Pb2ZrTiO6 (PZT 50/50) in R3m by HSE06 -> calculated min. direct gap 4.220 eV
cubic perovskite rubidium lead bromide by GW (G0W0@PBE) -> calculated min. direct gap 2.645 eV
Sn2HfTiO6 in P4/mmm by WC -> calculated min. direct gap 1.117 eV
GeSiO4 in Cmmm, using the SnSiO4 cell parameters by WC -> calculated min. direct gap 0.573 eV
SnSiO4 in I-4 by GW (G0W0@PBE) -> calculated min. direct gap 6.025 eV
AuBiNH in R3m, using the AgBiNH cell parameters by rev-vdW-DF2 (remark: doubtful: the gap is so narrow that the bands may be crossed or inverted) -> calculated min. direct gap 0.140 eV
InScN2 in P-4m2, -1% (001) biaxial strain by PBEsol -> calculated min. direct gap 1.909 eV
AuAlHf2O6 in Pmm2, 5 GPa by HSE06@PBE -> calculated min. direct gap 1.882 eV
Al2O3 (alumina) in R3m, biaxially strained by +1.5% in the (0001) plane, cell otherwise fixed by GW (G0W0@PBE) -> calculated min. direct gap 6.300 eV [measured: unstrained Al2O3 (α (corundum), R-3c): band gap = 9.0 eV (approximate value)]
GaAlO3 in Cm by LAK -> calculated min. direct gap 4.402 eV [measured: GaAlO3 (alloy, R-3c): band gap = 6.45 eV (film, XPS energy-loss onset)]
rutile (titanium dioxide) by revPBE -> calculated min. direct gap 1.789 eV [measured: smallest direct gap = 3.2 eV (rutile)]
wurtzite AlAs in P63mc, +3% biaxial strain in the (0001) plane, other dimensions held by revPBE+D3(BJ) -> calculated min. direct gap 1.448 eV [measured: unstrained AlAs (F-43m): smallest direct gap = 3.02 eV]
MgZn2O3 in P63mc, using the CdZn2O3 cell parameters by LDA -> calculated min. direct gap 1.051 eV [measured: MgZn2O3 (alloy, P63mc): band gap = 3.99 eV (film, optical transmission)]
GeZrTi2O8 in Cmm2 by GW (G0W0@PBEsol) -> calculated min. direct gap 3.185 eV
RbK5Cl6 in C2/m by PBEsol -> calculated min. direct gap 5.042 eV
BaSnHf2O6 in Pmm2, +0.8% (001) biaxial strain by PBEsol -> calculated min. direct gap 3.101 eV
Sn5MgO6 in P4mm by HSE06@PBE -> calculated min. direct gap 2.010 eV
SiC7 in P-43m by HSE06 -> calculated min. direct gap 4.427 eV
BaFCl in P4/nmm by PBE -> calculated min. direct gap 5.384 eV
YNbO4 (yttrium niobate) in P2/c, +1% (010) biaxial strain by HSE06@PBE -> calculated min. direct gap 5.768 eV [measured: unstrained YNbO4 (C2/c): optical gap = 4.1 eV (absorbance spectrum)]
BaZrS3 (barium zirconium sulfide) in P63/mmc by r²SCAN -> calculated min. direct gap 0.270 eV [measured: BaZrS3 (perovskite, Pnma): band gap = 1.73 eV (direct, UV-Vis and photoluminescence)]
RbMg2AsSe in I-4m2 by PBEsol+D3 -> calculated min. direct gap 0.738 eV
YSc2AlN4 in I4/mmm by HSE06 -> calculated min. direct gap 1.369 eV
Sc2ZrO5 in Cmc21 by PBEsol -> calculated min. direct gap 4.490 eV
GaAl3N4 in Pmm2 by rVV10 -> calculated min. direct gap 2.326 eV [measured: GaAl3N4 (alloy, P63mc): band gap = 5.2 eV (film, doped, 295 K, photoluminescence)]
KSb2 in C2/m, on the lattice of RbSb2 by PBE -> calculated min. direct gap 0.734 eV
YSc2InN4 in P2/m by HSE06 -> calculated min. direct gap 1.861 eV
GeP (germanium phosphide), atomically thin sheet by HSE06@PBE -> calculated min. direct gap 2.468 eV
AuLaO2 in P63/mmc by r²SCAN -> calculated min. direct gap 3.018 eV
In3GaSe4 in I-42m, +1% (001) biaxial strain by r²SCAN -> calculated min. direct gap 0.645 eV
Sn2ZrTiO6 in P4mm by HSE06 -> calculated min. direct gap 3.651 eV
SnSi2 in P-3m1 by HSE06 -> calculated min. direct gap 0.546 eV